Q: What does SCAN give for the (010) surface of In2Ga2AlAs5 [Cm] (6.1 Å film)?
A: The E_vac − E_VBM is 5.20 eV.

Task: estimate the PBEsol result for Al substituting for Ga in zinc-blende GaN [F-43m] (1 in 16).
Answer: cell length a 4.489 Å, mean dopant-site bond length (CN = 4) 1.897 Å and change in cell volume per atom -0.494 %

Experiment gives BN (hexagonal layered, P63/mmc) a smallest direct gap of 6.36 eV (film, 300 K, photocurrent excitation spectroscopy).
Task: estimate the PBE0@PBE result for a freestanding sheet of BN (boron nitride) [No. 187] (3L).
Answer: calculated minimum direct energy gap 6.670 eV

Q: What does PBEsol give for TaCrN2 [No. 174]?
A: The ΔEf is -0.86 eV atom⁻¹.

Q: What does LDA give for ordered Sn0.25Ge0.75 [No. 8]?
A: The electronic DOS in a window of about ±0.4 eV centered on the Fermi energy is 0.065 states/eV per atom.

Q: What does PBE+D3(BJ) give for a freestanding sheet of BiSbSe2Te [No. 10] (2L)?
A: The E_vac − E_VBM is 5.27 eV.

Task: estimate the PBEsol result for ordered TiSe0.5S0.5 [No. 44].
Answer: electronic DOS in a window of about ±0.4 eV centered on the Fermi energy 0.335 states/eV per atom

Q: What does PBEsol give for the neutral point defect La_Ni in La2NiZnO6 [No. 148] (40-atom simulation cell)?
A: The mean outward relaxation of the nearest neighbours around the defect is 0.277 Å and the largest displacement of a host atom is 0.542 Å.

Experimentally, Na (Im-3m) has a mean surface energy of 0.234 J/m² (estimated from the liquid's surface energy at the melting point).
Task: estimate the PBE result for the (001) surface of Na (sodium) [No. 223] (10.8 Å thick).
Answer: surface energy γ 0.23 J m-2

Task: estimate the PBE+D3(BJ) result for ordered Ta0.5Nb0.5WSe4 [No. 25].
Answer: electronic DOS in a window of about ±0.4 eV centered on the Fermi energy 0.378 states/eV per atom

Q: What does AM05 give for CsLuAsBr [No. 187]?
A: The calculated widest gap in the density of states around EF is 1.089 eV and the calculated E_LUMO − E_HOMO is 1.089 eV.

Task: estimate the r2SCAN result for a freestanding sheet of ordered PbSe0.75S0.25 (remark: doubtful: the cell and its end members may not have kept one structure).
Answer: ΔE_mix vs. isostructural 2D PbSe and 2D PbS 7.376 meV atom⁻¹

Experiment gives bulk Al2O3 (α (sapphire), R-3c) a band gap of 8.8 eV.
Task: estimate the HSE06@PBE result for the (010) surface of Al2O3 (alumina) [No. 58] (9.7 Å thick).
Answer: calculated minimum direct energy gap 4.905 eV

Q: What does r2SCAN+rVV10 give for the (010) surface of PdNiGaAs [Pmn21] (16.9 Å film)?
A: The calculated Eg is 0.00 eV.

Task: estimate the PBE+D3(BJ) result for the point defect Ga_Pb in TiPb2S6 [No. 164] (1 out of 8) (remark: doubtful).
Answer: cell spin magnetic moment 0.453 Bohr magnetons and largest single-site spin moment (m_max) 0.019 Bohr magnetons

In experiments on bulk GeO2 (rutile, P42/mnm), the band gap is 4.6 eV (single crystal, spectroscopic ellipsometry).
Task: estimate the HSE06@PBE result for the (100) surface of rutile GeO2 [P42/mnm] (6.6 Å film).
Answer: calculated Eg 4.17 eV

Q: What does PBE give for the (11-20) surface of ordered Al0.5Ga0.5N [No. 156] (7.9 Å thick) (remark: doubtful: it includes the strain energy of another functional's geometry)?
A: The surface energy γ is 2.02 J m-2.

Task: estimate the LDA result for Hf2CN [Pmmn].
Answer: electronic DOS in a window of about ±0.2 eV centered on the Fermi energy 0.188 states/eV per atom

Q: What does PBE0 give for a freestanding sheet of tolbachite (copper(II) chloride) [No. 12] (3L)?
A: The electron affinity (EA) is 5.21 eV.

Q: What does LDA give for the (100) surface of LiC [Immm] (7.3 Å film)?
A: The E_vac − E_VBM is 6.19 eV.

Task: estimate the PBE result for the neutral point defect V_Al in Sc2AlN3 [No. 164] (24-atom simulation cell) (remark: doubtful).
Answer: cell spin magnetic moment 0.333 Bohr magnetons and largest single-site spin moment (m_max) 0.039 Bohr magnetons

Q: What does PBE give for the point defect P_Se in ordered W0.5Mo0.5SeTe [No. 187] (12.5% P-doped) (remark: doubtful)?
A: The cell spin magnetic moment is 0.000 Bohr magnetons and the largest single-site spin moment (m_max) is 0.000 Bohr magnetons.

Q: What does PBEsol give for the (001) surface of CoFe [No. 67] (7.9 Å thick)?
A: The electron work function is 4.93 eV.

In the lab, CdSb (Pbca) shows a volume of 28.46 Å³/atom (diffraction).
Task: estimate the PBE result for CdSb (cadmium antimonide) [No. 61].
Answer: volume per atom 30.2 A^3/atom

Q: What does LDA+U give for Hf3TiO8 [C222] (remark: doubtful: it includes the strain energy of another functional's geometry)?
A: The energy relative to the composition-weighted average of TiO2 and HfO2 in their I41/amd forms is 15.85 meV atom⁻¹.

Task: estimate the PBEsol result for the neutral point defect V_Ga (site 3 of 4) in Ga4Al3As7 [No. 160] (56-atom simulation cell).
Answer: calculated widest gap in the density of states around EF 0.464 eV and calculated E_LUMO − E_HOMO 0.000 eV

Q: What does PBEsol give for the neutral point defect V_Cu in CuAl4 [No. 71] (35-atom simulation cell)?
A: The mean outward relaxation of the nearest neighbours around the defect is -0.006 Å and the largest displacement of a host atom is 0.070 Å.

Task: estimate the r2SCAN result for the (110) surface of LaPt2Si2 [P4/nmm] (6.4 Å film).
Answer: electronic DOS in a window of about ±0.2 eV centered on the Fermi energy 0.578 states/eV per atom

Task: estimate the MACE-MPA-0 (machine-learned potential) result for La8SnPb5 [No. 82].
Answer: shear modulus (VRH average) 22.04 GPa, Hill-averaged Young's modulus 54.40 GPa, max. Γ phonon freq. (computed cell) 103.4 cm^-1, energy relative to the composition-weighted average of La4Pb3 and La4Sn3 in their I-43d forms 0.171 meV atom⁻¹, VRH Poisson's ratio 0.234 and speed of sound (longitudinal, polycrystalline) 2.853 km s⁻¹

Q: What does PBEsol give for a freestanding sheet of CdGeBrCl5 (remark: doubtful)?
A: The electron affinity (EA) is 5.01 eV.

Q: What does PET-OMAD-S (machine-learned potential) give for GeSc2Se3S [No. 44]?
A: The volume per atom is 22.1 A^3/atom.

Task: estimate the PBE0@PBE result for the (110) surface of zinc-blende SiGe [F-43m] (7.8 Å film, hydrogen-capped).
Answer: calculated minimum direct energy gap 2.491 eV